Simulation summary

| Crystal | Space group | System | Functional | Remark | Result | expt. |
|---|---|---|---|---|---|---|
| B$_{2}$CNi$_{2}$Y | No. 139 | at 10 GPa | SevenNet-0 (machine-learned potential) | - | volume 10.4 Å³ per atom | - |
| Al$_{2}$GaIn$_{3}$Sb$_{6}$ | No. 115 | - | DFT-PBE | doubtful: the gap is so narrow that the bands may be inverted | mean electron effective mass 0.02 electron masses | - |
| Cs$_{2}$F$_{12}$Zn$_{3}$Zr | No. 166 | +2.4% biaxial strain in the (0001) plane | DFT-PBE | - | energy relative to the unstrained cell 5.567 meV/atom; mean in-plane stress, positive in tension 2.017 GPa | - |
| rock-salt InN | - | - | DFT (LDA) | - | bulk modulus 189 GPa | bulk modulus 170 GPa |